First-principles data

crystal; space group; case; measured; functional; volume [A^3/atom]
ZrTeBrI; R3m, No. 160; -; -; PET-OMat-S+D3(BJ) (machine-learned potential); 31
zinc tungsten oxide; P-1, No. 2; -; ZnWO4 (P2/c): volume 11.07 Å³/atom (293 K, diffraction); MACE-MPA-0 (machine-learned potential); 12
Ni2Pd4Ge3; Amm2, No. 38; ε_biax = +2% in the (001) plane; -; DFT (r2SCAN); 14
Co4Ga3Sn; P4/mmm, No. 123; under uniaxial strain of +1.5% in the [100] direction; -; PET-OMAD-S (machine-learned potential); 12